{"formula": "B3GaP4", "sg": "P3m1", "xc": "r2SCAN meta-GGA", "formation energy per atom [eV/atom]": -0.27}
{"formula": "ordered ZnSnSb0.5P1.5", "sg": "C2", "xc": "HSE06 hybrid DFT", "volume per atom [A^3/atom]": 24.8}
{"formula": "HfPtPdCu", "sg": "I-4m2", "xc": "AM05", "formation energy per atom [eV/atom]": -0.78}
{"formula": "KCoO2", "sg": "P4/nmm", "case": "biaxial ε∥ = -2%, (001) plane", "xc": "PET-OMat-S (machine-learned potential)", "remark": "not the ground state", "lowest Γ-point phonon frequency excluding acoustic modes (imaginary reported as negative) [1/cm]": 98.83}
{"formula": "TaNb3Ni2", "sg": "Amm2", "xc": "DFT-LDA", "density of states within about 0.2 eV of the Fermi energy [states/eV per atom]": 0.840}
{"formula": "1T-tantalum diselenide", "sg": "P-3m1", "case": "+1% strain applied along the [1-100] axis", "xc": "rVV10", "lowest Γ-point phonon frequency excluding acoustic modes (imaginary reported as negative) [1/cm]": 136.7}
{"formula": "TaCu2Al", "sg": "P4/mmm", "xc": "DFT (PBEsol)", "bulk modulus [GPa]": 169}
{"formula": "Au4AgIn", "sg": "C2/m", "case": "+0.8% strain applied along the [001] axis", "xc": "DFT (PBEsol)", "lowest Γ-point phonon frequency excluding acoustic modes (imaginary reported as negative) [1/cm]": 52.65}
{"formula": "Cd2OSe", "sg": "Pnma", "xc": "DFT-LDA", "remark": "doubtful: it includes the strain energy of another functional's geometry", "formation energy per atom [eV/atom]": -0.79}
{"formula": "MgHf4InN2", "sg": "P-6m2", "xc": "PET-MAD-S 1.6 (machine-learned potential)", "remark": "without LO-TO splitting", "maximum zone-center phonon frequency (no LO-TO splitting) [1/cm]": 525}
{"formula": "BaMg2Au", "sg": "R3m", "xc": "r2SCAN meta-GGA", "electrical resistivity at 300 K [micro-ohm cm]": 31.0}
{"formula": "Sr3PbO4", "sg": "Amm2", "xc": "rVV10", "me* [m0]": 0.60}
{"formula": "Rb4ClBr3", "sg": "Pm-3m", "case": "+2.4% uniaxial strain along [110], other dimensions held", "xc": "HSE06 hybrid DFT", "theoretical minimum direct energy gap [eV]": 5.442, "strain energy per atom [meV atom⁻¹]": 1.537, "uniaxial stress σ (positive in tension) [GPa]": 0.488}
{"formula": "MgGeP2O8", "sg": "C2/m", "xc": "PET-OMAD-S (machine-learned potential)", "lowest Γ-point phonon frequency excluding acoustic modes (imaginary reported as negative) [1/cm]": 160.6, "κl,avg (300 K) [W/(m K)]": 8.711, "κl,avg (300 K, no isotope scattering) [W/(m K)]": 8.817}
{"formula": "HfMoSn2S8", "sg": "C2/m", "case": "pressurized to 2 GPa", "xc": "PET-OMat-S (machine-learned potential)", "volume per atom [A^3/atom]": 22.5}
{"formula": "KAuSe2", "sg": "P4/mbm", "xc": "HSE06 hybrid DFT", "lowest Γ-point phonon frequency excluding acoustic modes (imaginary reported as negative) [1/cm]": 15.19}
{"formula": "Li2RaSiS4", "sg": "I-42m", "xc": "r²SCAN+D4", "theoretical minimum direct energy gap [eV]": 3.235}
{"formula": "carbon dioxide", "sg": "P4_2/mnm", "case": "pressurized to 4 GPa", "xc": "r²SCAN+D3(BJ)", "theoretical energy gap [eV]": 7.37}
{"formula": "RbSc2Cl7", "sg": "Cmmm", "case": "biaxial ε∥ = +3%, (001) plane", "xc": "evGW@r²SCAN", "theoretical minimum direct energy gap [eV]": 6.665}
{"formula": "tantalum diphosphide", "sg": "C2/m", "xc": "HSE06 hybrid DFT", "remark": "without LO-TO splitting", "maximum zone-center phonon frequency (no LO-TO splitting) [1/cm]": 477}
{"formula": "InCuSb", "sg": "F-43m", "case": "cell parameters taken from AgCuSb", "xc": "r2SCAN meta-GGA", "orientationally averaged unscreened plasma frequency [eV]": 7.810, "direction-averaged resistivity scaling figure of merit (ρ0λ) [10⁻¹⁶ Ω m²]": 10.08}
{"formula": "ordered MgSn0.5Si0.5N2", "sg": "I-42m", "xc": "PBEsol+D3(BJ)", "me* [m0]": 0.23}
{"formula": "KYS2", "sg": "P6_3/mmc", "xc": "r2SCAN meta-GGA", "volume per atom [A^3/atom]": 25.9, "expt.": "KYS2 (R-3m): volume 25.54 Å³/atom (293 K, diffraction)"}
{"formula": "Fe2CrCSn", "sg": "P4/mmm", "case": "+3% strain applied along the [001] axis", "xc": "mBEEF", "theoretical energy gap [eV]": 0.00}
{"formula": "ordered CsBa0.25Sr0.75Bi", "sg": "I-42m", "case": "biaxial ε∥ = -1.6%, (001) plane", "xc": "HSE06 hybrid DFT", "volume per atom [A^3/atom]": 51.1}
{"formula": "Fe2NiPd", "sg": "Cmmm", "case": "cell parameters taken from Fe2PtPd", "xc": "BLYP", "density of states within about 0.2 eV of the Fermi energy [states/eV per atom]": 0.904, "average vF [10⁵ m/s]": 3.465, "spin polarization near EF [%]": -66.89, "maximum site-projected spin moment [Bohr magnetons]": 2.947}
{"formula": "Ba2In2O5", "sg": "C2/m", "xc": "PET-OMAD-S (machine-learned potential)", "bulk modulus [GPa]": 74}
{"formula": "InGa2Al3As4Sb2", "sg": "Cm", "case": "+3% strain along [100], no Poisson relaxation", "xc": "r2SCAN meta-GGA", "average nearest-neighbor distance [Å]": 2.538, "shortest Sb–neighbor distance in the first coordination shell [Å]": 2.607, "maximum first-shell bond length around antimony [Å]": 2.817}
{"formula": "rhombohedral BaTiO3", "sg": "R3m", "case": "+0.8% biaxial strain in the (0001) plane", "xc": "PET-OMAD-S (machine-learned potential)", "strain energy per atom [meV atom⁻¹]": 1.509, "mean in-plane stress σ∥ (positive = tensile) [GPa]": 2.339}
{"formula": "RbGaAsH", "sg": "P3m1", "case": "on the lattice of RbAlAsH", "xc": "DD-r²SCANH", "theoretical minimum direct energy gap [eV]": 1.901}
{"formula": "PbSi4C5", "sg": "I-4", "xc": "HSE06+BSE", "589 nm refractive index with excitonic contributions included": 2.986}
{"formula": "CsHgBrICl", "sg": "P2_1/m", "xc": "r2SCAN meta-GGA", "formation energy per atom [eV/atom]": -1.27}